According to DFT-PBE, TaInO2 in P-6m2 has a density of 9.464 g/cm³, a mean distance to the nearest neighbour of 2.210 Å, a lattice constant a of 3.001 Å, a lattice constant c of 7.371 Å and a mean distance from the O site to its 3 nearest neighbours of 2.134 Å. At the DFT-PBEsol level, rock-salt SnSe in Fm-3m shows a density of 6.249 g/cm³, a mean distance to the nearest neighbour of 2.972 Å, a lattice constant a of 5.945 Å and a mean distance from the Se site to its 6 nearest neighbours of 2.972 Å. In experiments on it, a = 6.02 Å (cF8). In experiments on SnSe (orthorhombic, Pnma), the density is 6.179 g/cm³ (300 K). According to DFT-PBEsol, Rb2Au2Hf2PN3 in Fmm2 has a density of 6.701 g/cm³, a mean distance to the nearest neighbour of 2.211 Å, a lattice constant a of 6.956 Å, a lattice constant b of 8.568 Å, a lattice constant c of 16.55 Å and a mean distance from the Hf site to its 3 nearest neighbours of 2.022 Å. At the DFT-PBE level, ZnCdCu2F8 in Cccm shows a density of 5.270 g/cm³, a mean distance to the nearest neighbour of 1.980 Å, a lattice constant a of 7.444 Å, a lattice constant b of 10.24 Å and a lattice constant c of 7.557 Å. At the r2SCAN+D3(BJ) level, ScB7P8 in Pmm2 shows a density of 2.310 g/cm³, a mean distance to the nearest neighbour of 1.880 Å, a lattice constant a of 3.234 Å, a lattice constant b of 6.880 Å, a lattice constant c of 11.90 Å and a mean distance from the Sc site to its 3 nearest neighbours of 2.340 Å. According to DFT-PBE, Ti2TaC2Si in P63mc has a density of 7.389 g/cm³, a mean distance to the nearest neighbour of 2.235 Å, a lattice constant a of 3.093 Å, a lattice constant c of 17.84 Å and a mean distance from the Ta site to its 3 nearest neighbours of 2.167 Å. At the DFT-PBE level, Li3TaO4 in Pmn21 shows a density of 4.746 g/cm³, a mean distance to the nearest neighbour of 1.913 Å, a lattice constant a of 6.559 Å, a lattice constant b of 5.655 Å, a lattice constant c of 5.014 Å and a mean distance from the Ta site to its 4 nearest neighbours of 1.874 Å. At the DFT-PBE level, BiInS2Te in Imm2 shows a density of 4.362 g/cm³, a mean distance to the nearest neighbour of 2.642 Å, a lattice constant a of 7.643 Å, a lattice constant b of 8.055 Å, a lattice constant c of 12.75 Å and a mean distance from the Bi site to its 4 nearest neighbours of 2.833 Å. According to DFT-PBEsol, CsSr2AsCl2 in P-6m2 has a density of 3.783 g/cm³, a mean distance to the nearest neighbour of 3.172 Å, a lattice constant a of 4.388 Å, a lattice constant c of 11.95 Å and a mean distance from the Cs site to its 6 nearest neighbours of 3.392 Å. At the DFT-PBEsol level, FeCo2Pt in C2/m shows a density of 12.51 g/cm³, a mean distance to the nearest neighbour of 2.508 Å, a lattice constant a of 5.015 Å, a lattice constant b of 8.475 Å, a lattice constant c of 2.554 Å and a β of the conventional cell of 115.6 °. At the DFT-PBEsol level, lanthanum arsenide (LaAs) in P6_3/mmc (atoms initially in the NiAs-type arrangement) shows a density of 6.024 g/cm³, a mean distance to the nearest neighbour of 3.093 Å, a lattice constant a of 4.258 Å, a lattice constant c of 7.506 Å and a shortest distance from La to another atom of 3.093 Å. According to DFT-PBEsol, NbZrSn2O8 in P-4m2 has a density of 6.777 g/cm³, a mean distance to the nearest neighbour of 2.042 Å, a lattice constant a of 3.563 Å, a lattice constant c of 10.61 Å and a mean distance from the Sn site to its 4 nearest neighbours of 2.066 Å. At the DFT-PBEsol level, MnCoPtNi9 in P4mm shows a density of 10.55 g/cm³, a mean distance to the nearest neighbour of 2.459 Å, a lattice constant a of 3.529 Å, a lattice constant c of 10.58 Å and a mean distance from the Co site to its 12 nearest neighbours of 2.458 Å. At the DFT-PBE level, Hg2PCl in R3m shows a density of 6.447 g/cm³, a mean distance to the nearest neighbour of 2.576 Å, a lattice constant a of 4.368 Å, a lattice constant c of 21.87 Å and a mean distance from the P site to its 4 nearest neighbours of 2.512 Å. According to DFT-PBE, Sc5Pb3 in P6_3/mcm has a density of 7.137 g/cm³, a mean distance to the nearest neighbour of 2.968 Å, a lattice constant a of 8.567 Å, a lattice constant c of 6.197 Å and a mean distance from the Pb site to its 11 nearest neighbours of 3.205 Å. Experimentally, it has a = 8.467, c = 6.158 Å (diffraction). At the DFT (r2SCAN) level, ZrNbN2 in Imma shows a density of 7.745 g/cm³, a mean distance to the nearest neighbour of 2.243 Å, a lattice constant a of 6.368 Å, a lattice constant b of 8.993 Å and a lattice constant c of 6.354 Å. At the DFT (r2SCAN) level, calcium orthoplumbate (Ca2PbO4) in Pbam shows a density of 5.993 g/cm³, a mean distance to the nearest neighbour of 2.227 Å, a lattice constant a of 5.853 Å, a lattice constant b of 9.791 Å, a lattice constant c of 3.398 Å and a mean distance from the Ca site to its 7 nearest neighbours of 2.467 Å. In experiments on it, a = 5.832, b = 9.766, c = 3.375 Å (diffraction, on the paper's own axes). According to DFT-PBE, RhCoCuNi in C2 has a density of 9.699 g/cm³, a mean distance to the nearest neighbour of 2.503 Å, a lattice constant a of 8.440 Å, a lattice constant b of 8.982 Å, a lattice constant c of 6.614 Å and a β of the conventional cell of 129.1 °. At the DFT-PBE level, cubic sodium tetraselenophosphate in I-43m shows a density of 3.429 g/cm³, a mean distance to the nearest neighbour of 2.534 Å, a lattice constant a of 7.385 Å and a mean distance from the P site to its 4 nearest neighbours of 2.244 Å. When it is measured, a = 7.309 Å (powder). At the DFT-PBE level, HfTiRuN3 in P3m1 shows a density of 9.823 g/cm³, a mean distance to the nearest neighbour of 2.163 Å, a lattice constant a of 3.206 Å, a lattice constant c of 7.018 Å and a mean distance from the Ru site to its 6 nearest neighbours of 2.138 Å. At the PBE+D3(BJ) level, 1T-titanium ditelluride shows a density of 6.670 g/cm³, a mean distance to the nearest neighbour of 2.748 Å, a lattice constant a of 3.696 Å, a lattice constant c of 6.377 Å and a mean distance from the Ti site to its 6 nearest neighbours of 2.748 Å. Measurements on it find a density of 6.26 g/cm³ (CdI2 type, X-ray diffraction) and a = 3.778 Å (CdI2 type). According to r2SCAN+D3(BJ), MoTiSe2Te2 in P3m1 has a density of 6.491 g/cm³, a mean distance to the nearest neighbour of 2.612 Å, a lattice constant a of 3.508 Å, a lattice constant c of 13.37 Å and a mean distance from the Ti site to its 6 nearest neighbours of 2.651 Å. At the DFT-PBE level, GeSnO3 in Pm-3m shows a density of 5.997 g/cm³, a mean distance to the nearest neighbour of 2.191 Å, a lattice constant a of 4.047 Å and a mean distance from the Sn site to its 6 nearest neighbours of 2.023 Å. According to DFT-PBE, CsHgSb in P6_3/mmc has a density of 5.942 g/cm³, a mean distance to the nearest neighbour of 3.287 Å, a lattice constant a of 4.956 Å, a lattice constant c of 11.96 Å and a mean distance from the Cs site to its 12 nearest neighbours of 4.139 Å.